Simulation summary

- Bi3 Sb2 Te2 [C2/m]: r2SCAN+rVV10 volume 34 Å³ per atom
- ZnSnN2 (zinc tin nitride) [P3m1]: r2SCAN meta-GGA volume 12 Å³ per atom
- Sr3SiO5 (strontium oxyorthosilicate) [I4/mcm]: r2SCAN meta-GGA volume 14 Å³ per atom [lab value: Sr3SiO5 (P4/ncc): volume 14.45 Å³/atom (diffraction)]
- Al3 Pd4 Zn1 [R3]: r2SCAN meta-GGA volume 14 Å³ per atom
- Cu1 F1 Na1 O4 S1 [C2/c]: r2SCAN+U volume 12 Å³ per atom
- BiInTe [Pnma]: r2SCAN meta-GGA volume 36 Å³ per atom
- CaFe2O4 (monocalcium ferrite) [Cmcm]: r2SCAN meta-GGA volume 11 Å³ per atom
- Ag1 In1 Se3 Zn1 [Cm]: r2SCAN meta-GGA volume 26 Å³ per atom
- Li6 Mg1 [R-3]: r2SCAN meta-GGA volume 21 Å³ per atom
- La3MoO7 [Pmn21]: r2SCAN+U volume 15 Å³ per atom
- N3 Zr4 [R-3m]: r2SCAN meta-GGA volume 14 Å³ per atom
- PbHo2O2 [I4/mmm]: HSE06 hybrid DFT volume 20 Å³ per atom
- Fe8 Ir1 [I4/mmm]: r2SCAN meta-GGA volume 12 Å³ per atom
- Al1 Cr1 Fe2 [Fm-3m]: r2SCAN meta-GGA volume 12 Å³ per atom
- Ga1 In2 Sn1 [P4/mmm]: r2SCAN+rVV10 volume 24 Å³ per atom
- C4 Nb4 Ta1 [I4/m]: r2SCAN+rVV10 volume 12 Å³ per atom